Simulation summary

SevenNet-0 (machine-learned potential) predicts that LaB6 (Pm-3m) has a cell volume per atom of 10 A^3/atom. Experimentally, LaB6 (Pm-3m) has a volume of 10.26 Å³/atom (diffraction).

WC predicts that ZnIn₂ (Fm3̄m) (remark: doubtful) has an average electron speed at the Fermi level of 13.81 10⁵ m/s.

r2SCAN gives AgNiAl3 (P3m1) an electrical resistivity at 300 K of 6 μΩ cm.

GW (G0W0 from PBE) gives BN (F4̄3m) (at 16 GPa) a calculated band-gap energy of 6.2 eV. Measurements on BN (cubic, F-43m) at ambient pressure find a band gap of 6.0 eV.

GLLB-SC gives beta-cristobalite-type GeO₂ (I4̄2d) (remark: doubtful) a directionally averaged hole effective mass (harmonic mean) of 3.043 m_e.

PBEsol predicts that NaLi₂Sb (Fm3̄m) (at 5 GPa) (remark: without LO-TO splitting) has an ω_max(Γ) of 352 cm^-1.

r2SCAN gives NiAs-type ScTe (P63/mmc) (+2.4% uniaxial strain along [0001]) a calculated band-gap energy of 0.0 eV.

r2SCAN gives SrCd (Pm3̄m) (applied [001]–[110] shear of +1.12%) a DOS within ~0.2 eV of EF of 0.687 states/eV per atom, an average electron speed at the Fermi level of 6.276 10⁵ m/s, a total energy per atom referenced to zero strain of 0.262 meV per atom and a stress in shear of 0.227 GPa.

r2SCAN gives MgAu (Pm3̄m) (in the unit cell of MgPd) a DOS within ~0.2 eV of EF of 0.236 states/eV per atom, an average electron speed at the Fermi level of 13.84 10⁵ m/s, a directionally averaged bare plasma frequency of 9.344 eV and a direction-averaged ρλ of 8.387 10⁻¹⁶ Ω m².

PET-OMat-S (machine-learned potential) predicts that NbRuRhAl (P4mm) has a cell volume per atom of 15 A^3/atom.

HSE06@PBE gives HgZn₂S₃ (P3m1) a calculated minimum direct band gap of 1.735 eV.

PBEsol gives InN (under biaxial strain of +3.6% in the (0001) plane) an εzz (z normal to the (0001) plane) of -3.021 %.